With r2SCAN, we obtain for fergusonite lutetium orthoniobate a volumetric mass density of 7.75 g cm⁻³, a formation energy with respect to competing phases of -105 meV/atom and an atomization energy per atom of 7.11 eV per atom.
With r²SCAN+rVV10, we obtain for Cs2Ag7Cd8 (space group P-3) a heat of formation of 0.0 eV per atom.
With r²SCAN+rVV10, we obtain for Ca2BiI (space group P63/mmc) a theoretical E_gap of 1.3 eV.
Calculations on Mg3Si4H4Br6 (space group P-3m1) with r2SCAN yield a magnetic moment of 0.0 μB per atom.
Calculations on Sc3W8N16 (space group R-3m) with r2SCAN yield a magnetic moment of 0.0 μB per atom.
Calculations on InCrNbO7 (space group R-3) with DD-r²SCANH with spin-orbit coupling yield an offset of the lowest direct gap above the band gap computed with DD-r²SCANH of 0.01 eV.
Calculations on CsTa8B2Te8 (space group P4/m) with r2SCAN yield a shear modulus of 13 GPa and an elastic modulus of 35 GPa.
Calculations on BaHf(BO3)2 (space group R-3) with HSE06 yield a theoretical smallest direct gap of 6.59 eV.
Calculations on TaNb2Re3 (space group Pm) with r2SCAN yield a shear modulus of 105 GPa and an elastic modulus of 281 GPa.
Calculations on Zr2Ga5Te2 (space group I4/mmm) with r²SCAN+rVV10 yield a magnetic moment of 0.0 μB per atom.
With r²SCAN+U+rVV10, we obtain for NaCuO2 (space group C2/m) an average volume per atom of 11 Å³ per atom. Experimentally, it has a volume of 11.44 Å³/atom (diffraction).
Calculations on Ni3Sn-type LaAl3 (space group P63/mmc) with PBEsol yield an average volume per atom of 22 Å³ per atom.